MnFe2PdCo2 (P4mm) by PBEsol → length of lattice vector a 2.770 Å, c lattice constant 9.366 Å, density 9.033 g/cm^3, average nearest-neighbour interatomic distance 2.462 Å
Cu4P3S4 (P-1, triclinic), ε_biax = -0.8% in the (001) plane by r2SCAN → length of lattice vector a 6.286 Å, cell parameter along the b axis 6.802 Å, c lattice constant 10.26 Å, density 3.972 g/cm^3, average nearest-neighbour interatomic distance 2.144 Å, smallest first-neighbour distance of copper 2.190 Å
Ag3Au2Y3 (P-62m, hexagonal), +1% uniaxial strain parallel to [11-20] by r2SCAN → length of lattice vector a 7.464 Å, c lattice constant 3.744 Å, density 8.989 g/cm^3, average nearest-neighbour interatomic distance 2.940 Å, smallest first-neighbour distance of yttrium 2.954 Å, maximum first-shell Y–neighbour separation r_max 3.401 Å
KNaPuCl6 (Cm), +2% biaxial strain in the (001) plane by PBEsol → length of lattice vector a 12.51 Å, cell parameter along the b axis 7.366 Å, c lattice constant 6.985 Å, density 3.243 g/cm^3, average nearest-neighbour interatomic distance 2.648 Å, smallest first-neighbour distance of potassium 3.006 Å
In2Sc2Al3N7 (I4/mmm, tetragonal), ε_biax = +1.5% in the (001) plane by r2SCAN → length of lattice vector a 3.182 Å, c lattice constant 29.97 Å, density 5.458 g/cm^3, average nearest-neighbour interatomic distance 2.037 Å, smallest first-neighbour distance of nitrogen 1.893 Å, maximum first-shell N–neighbour separation r_max 2.385 Å
InCdPt10 (Cmmm, orthorhombic), ε_biax = +0.8% in the (001) plane by r2SCAN → length of lattice vector a 4.047 Å, cell parameter along the b axis 12.14 Å, c lattice constant 7.797 Å, density 18.88 g/cm^3, average nearest-neighbour interatomic distance 2.789 Å, smallest first-neighbour distance of indium 2.806 Å
Pt2SnO6 (C2/m, monoclinic) by HSE06+D3 → length of lattice vector a 12.52 Å, cell parameter along the b axis 3.131 Å, c lattice constant 5.657 Å, density 9.082 g/cm^3, average nearest-neighbour interatomic distance 2.018 Å, cell angle beta (conventional cell) 94.21 degrees
SiBi4Te7 (P-3m1, trigonal), ε_biax = +0.75% in the (0001) plane by r²SCAN+rVV10 → length of lattice vector a 4.373 Å, c lattice constant 24.25 Å, density 7.266 g/cm^3, average nearest-neighbour interatomic distance 3.055 Å, smallest first-neighbour distance of bismuth 3.061 Å, maximum first-shell Bi–neighbour separation r_max 3.277 Å
Cu3Sr2O5 (Cmmm, orthorhombic), ε_biax = -1% in the (010) plane by r2SCAN → length of lattice vector a 3.876 Å, cell parameter along the b axis 19.48 Å, c lattice constant 3.438 Å, density 5.704 g/cm^3, average nearest-neighbour interatomic distance 2.042 Å, smallest first-neighbour distance of strontium 2.591 Å; vs measured: Cu3Sr2O5 (Cmmm): a = 3.929 Å (290 K, powder X-ray diffraction, on the paper's own axes)
Al5CuPtCo (P4mm, tetragonal) by r2SCAN → length of lattice vector a 2.858 Å, c lattice constant 13.49 Å, density 6.816 g/cm^3, average nearest-neighbour interatomic distance 2.581 Å
BiLa4S7 (P-4m2, tetragonal), at 4 GPa by r2SCAN → length of lattice vector a 4.052 Å, c lattice constant 16.85 Å, density 5.936 g/cm^3, average nearest-neighbour interatomic distance 2.875 Å, smallest first-neighbour distance of bismuth 2.865 Å, maximum first-shell Bi–neighbour separation r_max 2.865 Å
ZrHf2SeS5 (Cm) by r²SCAN+rVV10 → length of lattice vector a 6.338 Å, cell parameter along the b axis 10.98 Å, c lattice constant 5.949 Å, density 5.513 g/cm^3, average nearest-neighbour interatomic distance 2.551 Å, cell angle beta (conventional cell) 90.06 degrees
ZnCdSe2 (P3m1, trigonal) by PBEsol → length of lattice vector a 4.128 Å, c lattice constant 6.838 Å, density 5.523 g/cm^3, average nearest-neighbour interatomic distance 2.493 Å, smallest first-neighbour distance of zinc 2.440 Å, maximum first-shell Zn–neighbour separation r_max 2.495 Å
SnCoF6 (I4/m, tetragonal), nonmagnetic calculation by PBEsol → length of lattice vector a 5.420 Å, c lattice constant 7.851 Å, density 4.200 g/cm^3, average nearest-neighbour interatomic distance 1.919 Å
GeSi4C7 (Amm2) by r²SCAN+rVV10 → length of lattice vector a 6.882 Å, cell parameter along the b axis 2.870 Å, c lattice constant 16.61 Å, density 2.724 g/cm^3, average nearest-neighbour interatomic distance 1.613 Å
BaBi2Al2O7 (R32), -1% uniaxial strain along [0001] by HSE06 → length of lattice vector a 5.534 Å, c lattice constant 24.02 Å, density 5.640 g/cm^3, average nearest-neighbour interatomic distance 1.889 Å, smallest first-neighbour distance of aluminum 1.735 Å, maximum first-shell Al–neighbour separation r_max 1.765 Å
Cu3BaO4 (Cmmm, orthorhombic), +0.75% uniaxial strain parallel to [001] by r2SCAN → length of lattice vector a 5.514 Å, cell parameter along the b axis 10.99 Å, c lattice constant 3.974 Å, density 5.407 g/cm^3, average nearest-neighbour interatomic distance 2.034 Å, smallest first-neighbour distance of barium 2.815 Å; vs measured: Cu3BaO4 (Cmmm): a = 5.54, b = 10.97, c = 3.94 Å (diffraction, on the paper's own axes)
C18H4F4N4S4 (P-1, triclinic) by HSE06+D3 → length of lattice vector a 4.084 Å, cell parameter along the b axis 6.651 Å, c lattice constant 16.25 Å, density 1.869 g/cm^3, average nearest-neighbour interatomic distance 1.318 Å, smallest first-neighbour distance of hydrogen 1.081 Å; vs measured: a = 3.855, b = 6.64, c = 16.61 Å (single crystal, single-crystal X-ray diffraction, on the paper's own axes)
ScYO4 (Cm, monoclinic) by HSE06 → length of lattice vector a 6.692 Å, cell parameter along the b axis 3.543 Å, c lattice constant 5.949 Å, density 4.684 g/cm^3, average nearest-neighbour interatomic distance 1.915 Å, cell angle beta (conventional cell) 95.89 degrees
RuScHf (Pmmm, orthorhombic) by r2SCAN → length of lattice vector a 4.569 Å, cell parameter along the b axis 4.588 Å, c lattice constant 10.72 Å, density 9.589 g/cm^3, average nearest-neighbour interatomic distance 2.828 Å
Al6MnSr (P4/mmm, tetragonal) by PBEsol → length of lattice vector a 4.223 Å, c lattice constant 8.737 Å, density 3.244 g/cm^3, average nearest-neighbour interatomic distance 2.638 Å
keatite (SiO2) (P43212, tetragonal), -3% uniaxial strain parallel to [110] by PBEsol → length of lattice vector a 7.460 Å, c lattice constant 9.313 Å, density 2.312 g/cm^3, average nearest-neighbour interatomic distance 1.614 Å, smallest first-neighbour distance of oxygen 1.607 Å, maximum first-shell O–neighbour separation r_max 1.626 Å; vs measured: unstrained SiO2 (amorphous, fused quartz): density 2200 kg/m³ (298 K); unstrained SiO2 (keatite, tetragonal, P41212): a = 7.456, c = 8.604 Å
Ni5In (Cmmm), spins alternating (100) planes by PBEsol → length of lattice vector a 3.629 Å, cell parameter along the b axis 10.69 Å, c lattice constant 3.630 Å, density 9.628 g/cm^3, average nearest-neighbour interatomic distance 2.467 Å
Al3In2N5 (C2/m, monoclinic), ε_biax = -1% in the (001) plane by r2SCAN → length of lattice vector a 9.968 Å, cell parameter along the b axis 3.011 Å, c lattice constant 7.581 Å, density 6.318 g/cm^3, average nearest-neighbour interatomic distance 2.054 Å, smallest first-neighbour distance of aluminum 1.988 Å
Ni2Se (Cmcm), +2% uniaxial strain along [001] by r²SCAN+rVV10 → length of lattice vector a 3.519 Å, cell parameter along the b axis 14.33 Å, c lattice constant 3.653 Å, density 7.082 g/cm^3, average nearest-neighbour interatomic distance 2.287 Å, smallest first-neighbour distance of nickel 2.274 Å
Hf2N2Se (P63/mmc, hexagonal), ε_biax = -1.6% in the (0001) plane by r2SCAN → length of lattice vector a 3.549 Å, c lattice constant 13.30 Å, density 10.62 g/cm^3, average nearest-neighbour interatomic distance 2.251 Å, smallest first-neighbour distance of hafnium 2.096 Å, maximum first-shell Hf–neighbour separation r_max 2.182 Å
In3Ru (P42/mnm, tetragonal), ε_biax = -0.75% in the (110) plane by HSE06 → length of lattice vector a 6.998 Å, c lattice constant 7.211 Å, density 8.380 g/cm^3, average nearest-neighbour interatomic distance 2.658 Å, smallest first-neighbour distance of indium 2.635 Å, maximum first-shell In–neighbour separation r_max 2.765 Å; vs measured: unstrained In3Ru (P42/mnm): a = 6.995, c = 7.236 Å (powder X-ray diffraction)
SiP2O6F2 (P-3, trigonal), ε_biax = +0.75% in the (0001) plane by HSE06+D3 → length of lattice vector a 4.785 Å, c lattice constant 6.490 Å, density 2.890 g/cm^3, average nearest-neighbour interatomic distance 1.531 Å, smallest first-neighbour distance of silicon 1.759 Å, maximum first-shell Si–neighbour separation r_max 1.759 Å
C2H8N2 (P21/c, monoclinic), at 3 GPa by HSE06+D3 → length of lattice vector a 4.710 Å, cell parameter along the b axis 4.837 Å, c lattice constant 6.735 Å, density 1.374 g/cm^3, average nearest-neighbour interatomic distance 1.054 Å, smallest first-neighbour distance of carbon 1.091 Å; vs measured: C2H8N2 (P21/c): a = 5.065, b = 7.181, c = 5.508 Å (224 K, X-ray diffraction, on the paper's own axes)
Ti2ZnO (Cmcm) by r2SCAN → length of lattice vector a 2.912 Å, cell parameter along the b axis 16.78 Å, c lattice constant 4.084 Å, density 5.895 g/cm^3, average nearest-neighbour interatomic distance 2.173 Å
Al6Ga2N4Sb3As (Cm, monoclinic), +3% uniaxial strain parallel to [010] by r2SCAN → length of lattice vector a 12.87 Å, cell parameter along the b axis 8.469 Å, c lattice constant 6.247 Å, density 4.444 g/cm^3, average nearest-neighbour interatomic distance 2.156 Å, smallest first-neighbour distance of antimony 2.698 Å
Sr3Ag2Zn2Sb4 (P-3m1) by r2SCAN → length of lattice vector a 4.689 Å, c lattice constant 16.32 Å, density 5.860 g/cm^3, average nearest-neighbour interatomic distance 2.921 Å, smallest first-neighbour distance of strontium 3.383 Å, maximum first-shell Sr–neighbour separation r_max 3.820 Å